Computed values

4H-SiC, input structure in space group P63mc by SevenNet-0 (machine-learned potential) => volume 10.5 Å³ per atom; vs measured: SiC (24-layer polytype, R3m): volume 10.37 Å³/atom (diffraction)
Cu3PTe4 (space group I-42m), biaxial ε∥ = -2%, (100) plane by MACE-MPA-0 (machine-learned potential) => volume 25.9 Å³ per atom
InGaNAs (space group Pmm2), biaxial ε∥ = -2%, (100) plane by GGA-PBEsol => volume 18.3 Å³ per atom
G-phase Ta6Ni16Ge7 by GGA-PBE => volume 12.9 Å³ per atom
TiGe (space group F-43m) by GGA-PBE => volume 25.1 Å³ per atom
Ti2Ag (space group I4/mmm) by rev-vdW-DF2 => volume 17.1 Å³ per atom
zinc-blende Si0.5Sn0.5 by GGA-PBE => volume 27.9 Å³ per atom
cubic CdS (space group F-43m), biaxial ε∥ = -1%, (001) plane by PET-OMat-S (machine-learned potential) => volume 26.0 Å³ per atom; vs measured: unstrained CdS (F-43m): volume 24.81 Å³/atom (diffraction)
CoB (space group Pnma) by PET-OMAD-S (machine-learned potential) => volume 7.5 Å³ per atom; vs measured: volume 7.86 Å³/atom (diffraction)
trigonal Se by r2SCAN+D3(BJ) => volume 27.0 Å³ per atom; vs measured: volume 26.10 Å³/atom (diffraction)
CaWO4 (space group I41/amd) by r2SCAN meta-GGA => volume 15.0 Å³ per atom; vs measured: CaWO4 (I41/a): volume 13.04 Å³/atom (298 K, diffraction)
HfNb3O8 (space group Immm) by GGA-PBE => volume 12.2 Å³ per atom
NiCuSn2 (space group P-6m2) by PET-OMat-S (machine-learned potential) => volume 18.3 Å³ per atom
Au (space group Fm-3m), at 16 GPa by EAM (force field) => volume 15.6 Å³ per atom; vs measured: Au (Fm-3m) at ambient pressure: volume 16.88 Å³/atom (293 K, diffraction)
Ru3Co5 (space group Pmm2) by MACE-MPA-0 (machine-learned potential) => volume 12.2 Å³ per atom
GeSi2N4 (space group I-42d) by GGA-PBE => volume 10.4 Å³ per atom
GaB3N2P2 (space group R3m) by rev-vdW-DF2 => volume 10.3 Å³ per atom
In5PAs2Sb2 (space group R3m) by SevenNet-0 (machine-learned potential) => volume 31.6 Å³ per atom
BaPbO3 (space group Imma) by GGA-PBE => volume 16.4 Å³ per atom; vs measured: volume 15.44 Å³/atom (diffraction)
cubic perovskite PbTiO3, relaxed from Pm-3m by GGA-PBE => volume 12.5 Å³ per atom; vs measured: PbTiO3 (P4mm): volume 12.66 Å³/atom (90 K, diffraction)
Ga2B3N3P2 (space group Cm), pressure: 10 GPa by GGA-PBE => volume 10.0 Å³ per atom
IrSi (space group P213) by GGA-PBE => volume 13.5 Å³ per atom; vs measured: IrSi (Pnma): volume 13.99 Å³/atom (diffraction)
Hf4C3N (space group Pm-3m) by r2SCAN meta-GGA => volume 12.2 Å³ per atom
LaInGa (space group P-6m2) by GGA-PBEsol => volume 25.7 Å³ per atom
Zn2SSe (space group P3m1), P3m1 order with 25% unlike pairs by PET-OMat-S (machine-learned potential) => volume 21.9 Å³ per atom
Sc2InN3 (space group Immm), biaxial ε∥ = -1.2%, (001) plane by RPBE => volume 12.1 Å³ per atom
Pt2SSe3 (space group P2/m), -1.5% uniaxial strain along [010] by PBE+D3(BJ) => volume 19.1 Å³ per atom
VMoN2 (space group Pmm2) by GGA-PBE => volume 9.4 Å³ per atom
Sc3InN4 (space group Pmmm) by GGA-PBEsol => volume 11.5 Å³ per atom
TaNb5N6 (space group P-62m) by CHGNet 0.3.0 (machine-learned potential) => volume 10.9 Å³ per atom
Cu2HgSiTe4 (space group Aem2) by DFT-LDA => volume 27.1 Å³ per atom
W2SeO9 (space group Cmmm) by GGA-PBE => volume 14.4 Å³ per atom